Measurements on TiB (Pnma) find a volume of 10.67 Å³/atom (diffraction). FeB-type titanium monoboride was studied in DFT (PBEsol), where its volume equals 10.4 Å³/atom.

Sn$_2$SO$_2$ (Cm, #8) was studied in GW (G₀W₀@HSE06), where its calculated E$_{gap}$ equals 2.71 eV.

CsN3 (P4/mmm) was studied in DFT (PBEsol), where its ε(0) equals 6.9.

ZrAuGe (P-6m2, #187) was studied in HSE06 hybrid DFT, where its incompressibility equals 137 GPa.

Within DFT (PBEsol), ordered HgS$_{0.25}$Te$_{0.75}$ (C2/m, #12) is found to have a volume of 25.4 Å³/atom.

Ga3AlN3As (Pm) (+1.2% biaxial strain in the (001) plane) was studied in mBEEF, where its electronic DOS in a window of about ±0.2 eV centered on the Fermi energy equals 0.035 states/eV per atom.

In$_3$SbSe$_2$ (I4/mmm, #139) (uniaxial ε_[110] = +2.4%, ε$_⊥$ = 0) was studied in HSE06 hybrid DFT, where its electronic DOS in a window of about ±0.2 eV centered on the Fermi energy equals 0.271 states/eV per atom, its ΔE vs. the undeformed cell equals 3.817 meV atom⁻¹ and its uniaxial stress (+ tensile, − compressive) equals 2.096 GPa.

Within HSE06 hybrid DFT, Ba$_5$Bi$_2$OS (P4/mmm, #123) (remark: without LO-TO splitting) is found to have an ω$_{max}$(Γ) of 256 cm^-1.

Within r2SCAN+SOC, Cu3Ir4Ga2 (P-3m1) is found to have a volume of 13.2 Å³/atom.

Y$_3$ZrO (Pm-3m, #221) was studied in DFT-LDA, where its E$_f$ equals -1.28 eV per atom.

Pb4Sn2SeSTe4 (C2) was studied in r2SCAN meta-GGA (remark: doubtful), where its harmonic average of the effective mass of holes over crystal directions equals 0.096 m0.

Within DFT (PBEsol), Sc$_2$Te (P6$_3$mc, #186) is found to have an E$_f$ of -0.62 eV per atom.

Within HSEsol+SOC, BaZn$_2$ (P6/mmm, #191) is found to have an electronic DOS in a window of about ±0.4 eV centered on the Fermi energy of 0.697 states/eV per atom.

Within HSE06 hybrid DFT, Sn$_2$HfO$_4$ (P4$_2$/mbc, #135) (remark: doubtful) is found to have a harmonic average of the effective mass of holes over crystal directions of 0.990 m0.

Within DFT (PBEsol), RbK2Nb3O9 (P3m1) is found to have an electron band mass of 0.71 m0.

La$_2$NiGe$_3$ (Pmm2, #25) was studied in r2SCAN meta-GGA, where its electronic DOS in a window of about ±0.2 eV centered on the Fermi energy equals 0.465 states/eV per atom, its intraband plasma frequency ω$_p$ (isotropic average) equals 2.241 eV and its bulk resistivity × MFP, directional mean equals 40.23 10⁻¹⁶ Ω m².

WAlO4 (C2/m) (+1% biaxial strain in the (010) plane) was studied in DFT (PBEsol), where its ΔE vs. the undeformed cell equals 3.019 meV atom⁻¹ and its average of the two in-plane principal stresses (tension taken as positive) equals 4.819 GPa.

Ga$_4$Al$_2$AsSb$_5$ (P3m1, #156) was studied in HSE06 hybrid DFT (remark: doubtful: the gap is so narrow that the bands may be inverted), where its electron band mass equals 0.06 m0.

Within mBEEF, Ba$_2$H$_3$I (P-3m1, #164) is found to have a calculated E$_{gap}$ of 3.10 eV.

Within HSEsol, MnRh$_2$Ga (Fm-3m, #225) is found to have a calculated E$_{gap}$ of 0.00 eV.

In the lab, BaCu2GeSe4 (trigonal, P31) shows a band gap of 1.88 eV (single crystal). BaCu2GeSe4 (I222) was studied in r2SCAN+rVV10, where its calculated E$_{gap}$ equals 0.27 eV.

Within SevenNet-0 (machine-learned potential), RbHgScF6 (P312) is found to have a volume of 20.2 Å³/atom.

TiTaMnIr (F-43m, #216) was studied in RPA@PBEsol (remark: doubtful: it includes the strain energy of another functional's geometry), where its E$_f$ equals -0.50 eV per atom.

Within r2SCAN meta-GGA, AuSnSb (P3m1, #156) (at a pressure of 3 GPa) is found to have a volume of 23.9 Å³/atom.

Within DFT (PBEsol), CdTl$_2$Cl$_2$ (I4/mmm, #139) is found to have a calculated smallest direct gap of 1.794 eV.

Within MACE-MPA-0+D3(BJ) (machine-learned potential), BiSb$_3$P$_4$Se$_4$ (P1, #1) (cell parameters taken from BiSb$_3$P$_4$S$_4$) (remark: without LO-TO splitting) is found to have an ω$_{max}$(Γ) of 334 cm^-1.

Within rVV10, P$_2$S$_3$ (diphosphorus trisulfide) (Pnma, #62) (remark: without LO-TO splitting) is found to have an ω$_{max}$(Γ) of 489 cm^-1.

ordered Cs$_{0.75}$Rb$_{0.25}$Te (Pm, #6) was studied in r2SCAN meta-GGA, where its calculated E$_{gap}$ equals 1.29 eV.

NiGe (nickel germanide) (P6$_3$/mmc, #194) (cell parameters taken from NiSn) was studied in r2SCAN meta-GGA, where its wavenumber of the lowest-lying optical phonon at the Brillouin zone centre (negative if imaginary) equals 78.57 cm^-1.

Sr$_3$PdAl$_3$Ge$_2$ (P-62m, #189) was studied in DFT (PBEsol), where its electrical resistivity at 300 K equals 57.4 micro-ohm cm.

BaPdBiO$_6$ (P312, #149) was studied in DFT (PBEsol), where its volume equals 16.0 Å³/atom.

Within DD-r2SCANH, Ca2CdTe2S (Immm) is found to have a calculated E$_{gap}$ of 1.91 eV.